Calculated properties

| crystal | symmetry | system | lab value | method | remark | result |
|---|---|---|---|---|---|---|
| rock-salt TaC | Fm-3m | - | formation enthalpy = -34.3 kcal/mol, or -0.744 eV/atom (298 K) | GGA-PBEsol | - | formation enthalpy -0.7 eV/atom |
| monoclinic ordered PdGe₀.₂₅Si₀.₇₅ | Pm | +1% uniaxial strain along [100] | - | MACE-MPA-0 (machine-learned potential) | - | volume 15 Å^3/atom |
| orthorhombic HInO₂ | Pmn2₁ | - | volume = 9.80 Å³/atom (diffraction) | GGA-PBE | - | volume 10 Å^3/atom |
| ScInGa2O6 | R3 | - | - | GGA-PBEsol | - | formation enthalpy -2.2 eV/atom |
| orthorhombic MoPtSe₄ | Cmmm | - | - | SevenNet-l3i5 (machine-learned potential) | without LO-TO splitting | highest Γ-point phonon frequency 225 cm-1 |
| rhombohedral ordered CdS₀.₅Te₀.₅ | R3m | - | - | RPBE | - | volume 32 Å^3/atom |
| rhombohedral CaSc₂ZrO₆ | R32 | - | - | MACE-MPA-0 (machine-learned potential) | - | formation enthalpy -3.4 eV/atom |
| rhombohedral barium titanate | - | +1.5% biaxial strain in the (0001) plane | unstrained BaTiO3 (trigonal, R3m): static permittivity = 500 (173 to 203 K, approximate, below 1e8 Hz) | GGA-PBEsol | - | static dielectric constant ε_0 42 |
| Ba2ZrSnO6 | P4/mmm | - | BaZr0.5Sn0.5O3 (alloy, Pm-3m): band gap = 4.2 eV (UV-vis diffuse reflectance at room temperature) | HSE06@PBE | - | calculated lowest direct band-gap energy E_dir 5.340 eV |
| monoclinic Lu₄AlNbO₁₀ | Cc | -2.4% biaxial strain in the (100) plane | - | GGA-PBE | - | longest Nb bond length in the first coordination shell 1.861 Å; lattice strain perpendicular to the (100) planes 2.181 % |
| monoclinic TaNbO₅ | P2/m | -2.4% biaxial strain in the (001) plane | - | r²SCAN | - | longest O bond length in the first coordination shell 1.918 Å; lattice strain perpendicular to the (001) planes 1.356 % |
| ScCoSn | Pnma | - | - | GGA-PBE | - | formation enthalpy -0.5 eV/atom |
| rhombohedral ferric oxide | R3̄c | -4.5% biaxial strain in the (0001) plane, other dimensions held | unstrained Fe2O3 (α, R-3c): ordered moment = 4.9 μB (for Fe) | WC | - | electronic DOS in a window of about ±0.2 eV centered on the Fermi energy 0.694 states/eV per atom; spin polarisation in the vicinity of the Fermi level -99.54 %; maximum site-projected spin moment 0.884 Bohr magnetons |
| SiAsCl | Ima2 | - | - | GW (G0W0@PBE) | - | calculated lowest direct band-gap energy E_dir 2.174 eV |
| scheelite-type hafnium silicate | I4₁/a | - | HfSiO4 (hafnon (zircon structure), I41/amd): formation enthalpy = -2050.6 kJ/mol, or -3.5422 eV/atom (298 K, drop solution calorimetry) | GGA-PBEsol | - | formation enthalpy -3.2 eV/atom |
| orthorhombic Si₅C₃Ge₂ | Imm2 | - | - | PET-MAD-S 1.6 (machine-learned potential) | - | Voigt–Reuss–Hill shear modulus 97.38 GPa; VRH Young's modulus 237.3 GPa; isotropic Poisson ratio (VRH) 0.218; speed of sound (longitudinal, polycrystalline) 8.303 km s⁻¹; polycrystalline shear wave velocity 4.984 km s⁻¹; Θ_D (elastic) 687.2 K |
| PtHg2 | P4/mmm | -1.5% uniaxial strain along [110] | - | GGA-PBEsol | - | calculated VBM–CBM gap 0.0 eV |
| tetragonal Tm₂Co₅Sn₉ | I4/mmm | - | - | GGA-PBE | - | formation enthalpy 0.0 eV/atom |
| tetragonal PbTiO3 | P4mm | -0.75% uniaxial strain along [110] | unstrained PbTiO3 (P4mm): density = 7.9 g/cm³ (single crystal); unstrained PbTiO3 (tetragonal perovskite, P4mm): a = 3.896, c = 4.144 Å (298 K) | GGA-PBE | - | length of lattice vector a 3.827 Å; length of lattice vector c 4.799 Å; theoretical density 7.161 g/cm³; avg. NN distance r_NN 1.992 Å; shortest Ti–neighbor distance in the first coordination shell 1.748 Å; longest Ti bond length in the first coordination shell 1.748 Å |
| hexagonal Ta₂MoN₃ | P6̄m2 | - | - | SevenNet-l3i5 (machine-learned potential) | without LO-TO splitting | highest Γ-point phonon frequency 631 cm-1 |
| tetragonal WCrO₆ | P4mm | - | - | GGA-PBE | - | theoretical density 4.863 g/cm³; avg. NN distance r_NN 1.723 Å; length of lattice vector a 5.109 Å; ⟨d⟩ from the Cr site to its 5 NNs 1.752 Å |
| NbTi3O8 | P63mc | - | - | SevenNet-l3i5 (machine-learned potential) | - | formation enthalpy -2.8 eV/atom |
| monoclinic ordered RbO₃Br₀.₅Cl₀.₅ | Cm | on the lattice of Cs2O6BrCl | - | GGA-PBEsol | doubtful | directional harmonic mean hole mass ⟨1/m_h*⟩⁻¹ 6.022 m₀ |
| orthorhombic W₃GeSi₅ | Fmm2 | -2% uniaxial strain along [001] | - | PBE+SOC | doubtful | electronic DOS in a window of about ±0.2 eV centered on the Fermi energy 0.084 states/eV per atom |
| rhombohedral NdFe₁₂B₆ | R3̄m | - | - | GGA-PBE | - | volume 10 Å^3/atom |
| rhombohedral PdAuAgBi | R3̄m | at 20 GPa | - | GGA-PBE | - | volume change -12.98 % |
| Li6S2HI | C2 | - | - | GGA-PBEsol | - | formation enthalpy -1.0 eV/atom |
| MgP2TiTe6 | C2 | - | - | PBE+D3(BJ) | not the ground state | formation enthalpy -0.2 eV/atom |
| β-gallium(II) sulfide | P6₃/mmc | -1% biaxial strain in the (0001) plane | unstrained GaS (P63/mmc): volume = 21.57 Å³/atom (diffraction) | MACE-MPA-0+D3(BJ) (machine-learned potential) | - | volume 22 Å^3/atom |
| SnSi7C8 | Cm | +1.5% shear strain between [001] and [010] | - | DFT-LDA | - | calculated lowest direct band-gap energy E_dir 1.813 eV |
| rhombohedral SnZnSeTe | R3m | - | - | rev-vdW-DF2 | - | volume 28 Å^3/atom |
| zinc chloride | - | two-dimensional (2D) nanosheet | - | GGA-PBE | - | calculated lowest direct band-gap energy E_dir 4.447 eV |